compound & symmetry & case & method & remark & result & lab value \\
\hline
tetragonal YCuMnGe$_{2}$ & I$\bar{4}$m2 & - & r²SCAN & - & lowest zone-center optical phonon frequency (negative if imaginary) 93.50 cm^-1 & - \\
monoclinic Pd$_{3}$TeS$_{3}$Se$_{2}$ & Cm & at the lattice parameters of Pt$_{3}$TeS$_{3}$Se$_{2}$ & r²SCAN+D3(BJ) & - & D(E) averaged from about 0.2 eV below to about 0.2 eV above E$_{F}$ 0.361 states/eV per atom & - \\
2H-molybdenum ditelluride & - & under +4.5% shear between [1$\bar{1}$00] and [0001] & LDA & - & energy difference ΔE with respect to the unstrained lattice 3.829 meV/atom; shear stress component 1.066 GPa & - \\
Co2Ir & P-6m2 & on the lattice of Ru2Ir & r²SCAN & - & magnetization M 1.5 μ_B/atom & - \\
M'-yttrium tantalate & P2/c & - & SOGGA & - & volume 12 Å³/atom & volume 12.21 Å³/atom (diffraction) \\
trigonal Mg$_{2}$Y$_{3}$Al & P$\bar{3}$m1 & - & GGA-PBEsol & - & ρ(300 K) 54 μΩ-cm & - \\
monoclinic Cd$_{4}$Se$_{2}$STe & Pm & - & TM & - & directionally averaged hole effective mass (harmonic mean) 0.233 m_0; mixing energy relative to Cd$_{4}$Se$_{3}$Te and Cd$_{4}$S$_{3}$Te in the Pm structure 4.407 meV/atom & - \\
monoclinic CuAg$_{2}$C$_{3}$N$_{3}$SeS$_{2}$ & Cm & - & HSE & - & calculated VBM–CBM gap 3.2 eV & - \\
hexagonal ScPdSi & P$\bar{6}$m2 & - & PET-OMAD-S (machine-learned potential) & - & isotropic shear modulus μ (Hill approximation) 66.07 GPa; Hill-averaged Young's modulus 168.8 GPa; C$_{11}$ 256.1 GPa; C$_{12}$ 110.0 GPa; C$_{13}$ 69.30 GPa; C$_{33}$ 166.4 GPa & - \\
Hf3Zr & Pmm2 & on the lattice of Sc3Zr & r²SCAN & - & D(E) averaged from about 0.2 eV below to about 0.2 eV above E$_{F}$ 0.752 states/eV per atom; mean magnitude of the group velocity on the Fermi surface 3.832 10⁵ m/s; ħω_p (directional average) 3.905 eV; ρ × λ (directional average) 15.20 10⁻¹⁶ Ω m² & - \\
tetragonal Ni$_{8}$Sn & I4/mmm & - & LDA & - & magnetization M 0.2 μ_B/atom & - \\
half-Heusler TiPtGe & F$\bar{4}$3m & -1.6% equibiaxial strain in (001) & LDA & - & calculated minimum direct energy gap 1.656 eV & - \\
tetragonal CsMgTlF$_{4}$ & I4mm & - & r²SCAN & - & unit-cell parameter a 4.076 Å; cell parameter along the c axis 14.95 Å; crystallographic density D$_{x}$ 5.852 g cm⁻³; average distance from each atom to its closest neighbor 2.236 Å & - \\
cubic LiCu$_{2}$Si & Fm$\bar{3}$m & under an applied pressure of 15 GPa & GGA-PBEsol & - & unit-cell parameter a 5.499 Å; crystallographic density D$_{x}$ 6.475 g cm⁻³; average distance from each atom to its closest neighbor 2.381 Å; distance from lithium to the closest atom in its first coordination shell 2.381 Å; largest Li–ligand distance in the first coordination shell 2.381 Å; ΔV/V -9.587 % & LiCu2Si (Fm-3m) at ambient pressure: a = 5.776 Å (diffraction) \\
orthorhombic Rb$_{2}$AuCl & Cmcm & [010] axis strained uniaxially by -1.2% & PET-OMAD-S (machine-learned potential) & - & volume 35 Å³/atom & - \\
tetragonal Ta$_{4}$C & I4$_{1}$/amd & at the lattice parameters of V$_{4}$C & optB88-vdW & - & D(E) averaged from about 0.2 eV below to about 0.2 eV above E$_{F}$ 0.605 states/eV per atom & - \\
orthorhombic Sc$_{2}$HfTe$_{4}$ & Cmmm & +2% equibiaxial strain in (001) & HSE & without LO-TO splitting & highest optical phonon frequency at Γ 218 cm^-1 & - \\
YSc2In3Se6 & C2/m & - & vdW-DF-cx & - & volume 26 Å³/atom & - \\
tetragonal TiAu$_{4}$Al$_{3}$ & P4/mmm & - & r²SCAN+SOC & - & calculated VBM–CBM gap 0.0 eV & - \\
trigonal Au$_{2}$CrO$_{2}$ & P$\bar{3}$m1 & at the lattice parameters of Ag$_{2}$CrO$_{2}$ & r²SCAN & without LO-TO splitting & highest optical phonon frequency at Γ 588 cm^-1 & - \\
monoclinic MgHg$_{2}$S$_{3}$ & Cc & - & MACE-MPA-0 (machine-learned potential) & - & volume 26 Å³/atom & - \\
rhombohedral Ba$_{2}$LuBiO$_{6}$ & R$\bar{3}$ & - & HSE06+BSE & doubtful & ground-state direct-exciton binding energy 0.556 eV; index of refraction n at a wavelength of 589 nm accounting for electron-hole attraction 2.246 & - \\
SnGeSeTe & R3m & -1.5% biaxial strain in the (0001) plane & BEEF-vdW & - & volume 30 Å³/atom & - \\
Sr2ZnO2ClBr & I4mm & - & r²SCAN+D3(BJ) & - & total (electronic + ionic) dielectric constant 10 & - \\
hexagonal CoWN$_{2}$ & P6$_{3}$mc & - & GGA-PBEsol & not the ground state & volume 10 Å³/atom & - \\
LaAuSb & P3m1 & - & GGA-PBEsol & - & incompressibility 77 GPa & - \\
trigonal GaAl$_{2}$NP$_{2}$ & P3m1 & +1% equibiaxial strain in (0001) & GGA-PBEsol & - & lowest zone-center optical phonon frequency (negative if imaginary) 81.23 cm^-1 & - \\
tetragonal Mg$_{3}$Zn$_{2}$In & P4/mmm & - & MACE-MPA-0 (machine-learned potential) & - & volume 20 Å³/atom & - \\
trigonal SrMgPt$_{2}$Si$_{2}$ & P$\bar{3}$m1 & - & HSE & - & C$_{33}$ 126.5 GPa; C$_{44}$ 35.18 GPa; Hill-averaged Poisson ratio 0.300; v$_{L}$ (polycrystal) 4.438 km/s; v$_{t}$ (polycrystal) 2.371 km/s; elastic-constant Debye temperature T$_{D}$ 294.6 K & - \\
cubic Al$_{3}$BN$_{4}$ & P$\bar{4}$3m & under biaxial strain of +1% in the (110) plane, other dimensions fixed & r²SCAN & without LO-TO splitting & highest optical phonon frequency at Γ 773 cm^-1 & - \\
HfPtCuZn & F-43m & - & HSE & - & formation energy -0.6 eV atom⁻¹ & - \\
PdTe2 & P-3m1 & -1.5% uniaxial strain along [0001] & r²SCAN & - & calculated VBM–CBM gap 0.0 eV & unstrained PdTe2 (C6, P-3m1): band gap 0 eV (a metal, no gap) \\